Simulation summary

At the DFT (PBEsol) level, Pd2Si in P6_3/mmc, hexagonal shows a volume of 13.9 Å³/atom. As measured, Pd2Si (P-62m) has a volume of 13.94 Å³/atom (diffraction).

At the r2SCAN meta-GGA level, GeSi5 in P2/c (+2% biaxial strain in the (001) plane) shows a mean electron mass of 0.28 m_e.

According to BEEF-vdW, RhAsS in Pmn21 has an energy of formation of -0.57 eV/atom.

According to DFT (PBEsol), Cu5Co3Ni6 in Cm, monoclinic has a density of states within about 0.4 eV of the Fermi level of 1.112 states/eV per atom, a spin polarisation near the Fermi level of -53.70 % and a largest spin moment on one atom of 1.654 μB.

At the HSE06 hybrid DFT level, Ni6CuAgGa4 in I4/mmm (+1% biaxial strain in the (100) plane) shows a volume of 12.4 Å³/atom.

At the PET-OMAD-S (machine-learned potential) level, YSc2Al2N5 in R3m shows a bulk modulus of 202 GPa.

According to DFT (PBEsol), CoNiGe2Si2 in R3m, rhombohedral (under 2.5 GPa) has a volume of 13.5 Å³/atom.

At the PET-OMat-S (machine-learned potential) level, NbW2Co4 in I4mm shows a lowest optical phonon at the zone centre (negative if imaginary) of 77.06 cm⁻¹.

According to HSE06+D3, TiP2O6F2 in P-3, trigonal has a lattice constant a of 5.126 Å, a lattice constant c of 6.315 Å, a density of 2.817 g/cm³, a mean distance to the nearest neighbour of 1.548 Å, a shortest distance from O to its first shell of neighbours of 1.503 Å and a longest distance from O to its first shell of neighbours of 1.503 Å.

At the DFT (PBEsol) level, CdHg3MgS5 in R3m, rhombohedral (under 1.5 GPa) shows a volume of 24.2 Å³/atom.

According to r2SCAN+D3(BJ), C8H14O4 in P1, triclinic ((010) plane strained biaxially by +1%) (remark: doubtful) has a mean electron mass of 6.33 m_e.

At the DFT (PBEsol) level, Cd2HgSnTe4 in P1 shows a volume of 32.6 Å³/atom.

At the PET-OMat-S (machine-learned potential) level, CrWP8 in C2, monoclinic shows a lowest optical phonon at the zone centre (negative if imaginary) of 121.5 cm⁻¹.

According to HISS, CaIrAlSn in Cmc2_1, orthorhombic (under 2 GPa) has a density of states within about 0.2 eV of the Fermi level of 0.365 states/eV per atom.

At the PET-MAD-S 1.6 (machine-learned potential) level, Ba2N6IBr in Pm, monoclinic (remark: without LO-TO splitting) shows a top optical phonon of 2126 cm-1.

At the rVV10 level, C4H12F4O2S2Sn2 in P-1, triclinic (under 3 GPa) (remark: without LO-TO splitting) shows a top optical phonon of 3120 cm-1.

At the r2SCAN+D4 level, C4H7BrINTe2 in Cc, monoclinic (under 6 GPa) shows a hole mass (harmonic mean over directions) of 1.581 m_e.

According to AM05, NbMo3CN3 in P3m1, trigonal ((0001) plane strained biaxially by +2.4%) has a density of states within about 0.2 eV of the Fermi level of 0.365 states/eV per atom.

At the mBJ level, YGeTaO6 in P312, trigonal ((0001) plane strained biaxially by -2%) shows a median energy of the optical transitions of 10.80 eV.

According to B3LYP, Cd2Zn3S2Se3 in Imm2 has a volume of 25.0 Å³/atom.

According to rev-vdW-DF2, Sb7PS12 in Pm has a hole mass (harmonic mean over directions) of 0.818 m_e.

At the r2SCAN+rVV10 level, Ta4RhFe3 in P4/mmm shows a net moment of 0.51 μB/atom.

According to DFT (PBEsol), Nb6MoPd in Fmmm, orthorhombic has a density of states within about 0.4 eV of the Fermi level of 0.855 states/eV per atom.

According to PET-MAD-S 1.6 (machine-learned potential), InGa6As5Sb2 in Imm2, orthorhombic has a lowest optical phonon at the zone centre (negative if imaginary) of 36.92 cm⁻¹.

According to LAK, GaBN2 in P-6m2, hexagonal (remark: doubtful) has a hole mass (harmonic mean over directions) of 0.519 m_e.

According to TASK, MgCdZn2S4 in I-42m, tetragonal has a hole mass (harmonic mean over directions) of 0.568 m_e.

At the r2SCAN meta-GGA level, MgPb3Se2Te2 in Cmm2 shows an energy of formation of -0.71 eV/atom.

According to r2SCAN meta-GGA, CsPtF6 in R-3m, rhombohedral (uniaxially strained by -3% along [1-100]) (remark: doubtful: the cells may differ in a second way, such as a distortion that only some of them made, so their differences needn't come from the stated change) has a density of states within about 0.2 eV of the Fermi level of 1.593 states/eV per atom, an energy relative to the unstrained cell of 1.691 meV/atom and a uniaxial stress, positive in tension of -0.786 GPa.

At the HSE06 hybrid DFT level, TaNb2MoW12 in Fmmm, orthorhombic (under 8 GPa) shows a volume of 15.7 Å³/atom.

According to SevenNet-l3i5 (machine-learned potential), Rb2HgSnSe4 in I-42m, tetragonal (fixed K2HgSnSe4 cell) has a bulk modulus of 22 GPa.

At the DFT (PBEsol) level, SnReF6 in R-3, rhombohedral shows a mean electron mass of 1.91 m_e.

According to PBEsol+SOC, MnBi2AlO6 in R3, rhombohedral has a density of states within about 0.2 eV of the Fermi level of 0.305 states/eV per atom, a largest spin moment on one atom of 3.553 μB and a largest orbital moment on one atom, in size of 0.016 μB.